Formula  Space group  Case  Method  Remark  Result  lab value
Sr₆S₅Se  C2/m  -  DFT-PBEsol  -  polycrystalline shear wave velocity 2.932 km/s; Debye temperature from elastic wave velocities 322.0 K  -
Zr3S4Te2  P-3m1  +1% biaxial strain in the (0001) plane, other dimensions held  r2SCAN+rVV10  without LO-TO splitting  top zone-centre optical mode 315 cm⁻¹  -
CoIrScO₆  P312  at the lattice parameters of LaIrCoO₆  DFT-PBEsol  without LO-TO splitting  top zone-centre optical mode 593 cm⁻¹  -
ruthenium diantimonide (RuSb₂)  Pnnm  at the lattice parameters of FeSb₂  DFT-HSE06  -  computed energy gap 0.43 eV  unstrained RuSb2 (marcasite, Pnnm): band gap 0.29 eV (single crystal, electrical resistivity)
magnesium telluride (MgTe)  R3̄m  uniaxial [112̄0] strain of -3%  PET-OMAD-S+D3(BJ) (machine-learned potential)  -  orientation-averaged phonon thermal conductivity at room temperature 3.807 W m⁻¹ K⁻¹; κ_L perpendicular to c at room temperature 4.755 W m⁻¹ K⁻¹; c-axis lattice thermal conductivity at room temperature 1.910 W m⁻¹ K⁻¹; κ_l,avg (300 K, no isotope scattering) 3.889 W m⁻¹ K⁻¹  -
MnAgO₂  C2/m  +1% biaxial strain parallel to (100)  DFT-PBEsol  not the ground state  atomic volume 12.2 Å³ per atom  -
Cu₃Ta  Fm3̄m  -  MACE-MPA-0 (machine-learned potential)  -  heat of formation 0.12 eV/atom  -
Bi₃Rb₃Te₂SSe₃  Cm  -  PET-OMat-S (machine-learned potential)  -  atomic volume 34.8 Å³ per atom  -